DFT results

| compound | space group | case | functional | remark | result | experiment |
|---|---|---|---|---|---|---|
| Au2Ga2SeTe3 | C2 | - | HSE | - | computed smallest direct gap 0.243 eV | - |
| davemaoite (CaSiO3) | Pm-3m, #221 | +4.5% biaxial strain in the (110) plane, other dimensions held | DFT-LDA | without LO-TO splitting | top optical phonon 676 cm-1 | - |
| HgLi2GeS2Te2 | C2, #5 | - | optB88-vdW | doubtful | hole mass (harmonic mean over directions) 0.403 m_e | - |
| Li8SF6 | R-3 | - | r2SCAN+D4 | - | mean electron mass 0.67 m_e | - |
| ZnCaSr2 | P4mm, #99 | - | GGA-PBEsol | doubtful | electrons' mean free path at 300 K 9.577 nm | - |
| MoP2 | C2/m | -3% biaxial strain in the (001) plane | HSE | - | computed band gap 0.00 eV | unstrained MoP2 (orthorhombic Cmc21): band gap 0 eV (metallic, no gap) |
| Ga2Ir2YMg | P-3m1, #164 | - | GGA-PBEsol | without LO-TO splitting | top optical phonon 301 cm-1 | - |
| Ga2ZnSTeSe2 | P1, #1 | - | GGA-PBEsol | - | bulk modulus 41 GPa | - |
| Al3GaAs3Sb | R3m, #160 | - | GFN1-xTB (tight binding) | - | elastic constant C44 24.66 GPa; Poisson's ratio (Hill average) 0.290; Vickers hardness (empirical estimate) 3.736 GPa; longitudinal speed of sound in a polycrystal 4.333 km/s; transverse speed of sound in a polycrystal 2.355 km/s; elastic Debye temperature 274.5 K | - |
| LaAgO | P4/nmm | - | GGA-PBEsol | - | volume 20.5 Å³/atom | - |
| WBaS4 | I4_1/amd, #141 | - | r²SCAN | - | density 3.840 g/cm³; mean distance to the nearest neighbour 2.360 Å; lattice constant a 9.867 Å; lattice constant c 7.986 Å; mean distance from the S site to its first shell of neighbours 2.189 Å | - |
| Na6S2Se | I4/mmm | - | PBEsol+D3 | - | computed smallest direct gap 2.222 eV | - |